Calculated properties

When the (11-20) surface of Pb2SeTe (R-3m) (8.8 Å film) is calculated with LDA, the mean distance to the nearest neighbour is 2.877 Å, the distance between the film's outermost nuclei is 6.818 Å and the shortest distance between two atoms is 2.831 Å. When a (010)-oriented WMo$_{2}$ surface (Fmmm) (8.9 Å thin film) is calculated with PBEsol, the work function is 4.81 eV. We ran PBEsol on a (110)-oriented lanthanum monoxide surface (Fm$\bar{3}$m) (3.6 Å thin film) and found that its work function is 3.17 eV. When a 2D form of orthorhombic germanium(II) sulfide (2L) is calculated with PBE0@PBE, the ionization energy is 5.61 eV. In experiments on GeS (orthorhombic (GeS-type, Pnma)), the ionisation energy is 5.7 eV (photoemission). We ran PBEsol on a (001)-oriented barium monosilicide surface (Cmcm) (10.2 Å thin film) and found that its work function is 2.56 eV. When substitutional Sc on the Ti site (Sc$_\text{Ti}$) in ordered Hf$_{0.5}$Ti$_{0.5}$O$_{2}$ (Pmc2$_{1}$) (site fraction 1/4) is calculated with PBEsol, the net spin moment of the cell is 0.999 μB and the largest spin moment on one atom is 0.160 μB. We ran rSCAN on diamond cubic Si (Fd-3m) and found that its longitudinal speed of sound in a polycrystal is 9.050 km/s, its transverse speed of sound in a polycrystal is 5.479 km/s and its elastic Debye temperature is 663.4 K. Experimentally, it has a longitudinal speed of sound of 9.04 km/s, a transverse speed of sound of 5.84 km/s (approximate) and a Debye temperature of 658 K (value at 0 K). We ran HSE06@PBE on Li$_{2}$TaNbO$_{6}$ (R$\bar{3}$) and found that its theoretical smallest direct gap is 4.854 eV. We ran PBE0@PBE on a (010)-oriented lanthanum yttriate surface (P2$_{1}$/m) (3.8 Å thin film) and found that its theoretical smallest direct gap is 5.521 eV. When a neutral Zn monovacancy (V$_\text{Zn}$) in ordered Mg$_{0.5}$Zn$_{0.5}$O (Cmmm) (vs. pure elements, 32 atoms/cell) is calculated with PBE, the formation energy is 5.71 eV. When hafnium silicon telluride (P4/nmm) is calculated with r²SCAN+D3(BJ), the lattice constant a is 3.636 Å and the lattice constant c is 9.930 Å. When it is measured, a = 3.67, c = 9.73 Å (diffraction). We ran PET-MAD-S 1.6 (machine-learned potential) on the (110) surface of zinc-blende HgSe (F-43m) (11.1 Å film) and found that its surface energy is 0.22 J/m2. We ran PBE+D3(BJ) on ordered TaSe$_{0.5}$S$_{1.5}$ (P3m1) (remark: doubtful: the cell and its end members may not have kept one structure) and found that its energy of mixing from TaSe2 and TaS2 in the P-3m1 structure is 3.957 meV/atom. When substitutional N on the C site (N$_\text{C}$) in Nb$_{2}$CAs MAX phase (N doping level: 12.5%) is calculated with r2SCAN, the density of states within about 0.4 eV of the Fermi level is 0.351 states/eV per atom. We ran PBEsol on Ge$_{3}$C (P3m1) and found that its density of states within about 0.4 eV of the Fermi level is 0.151 states/eV per atom. When a (101) film of NiFe (about 8 Å thick) is calculated with PBE, the net magnetic moment is 1.70 μB/atom.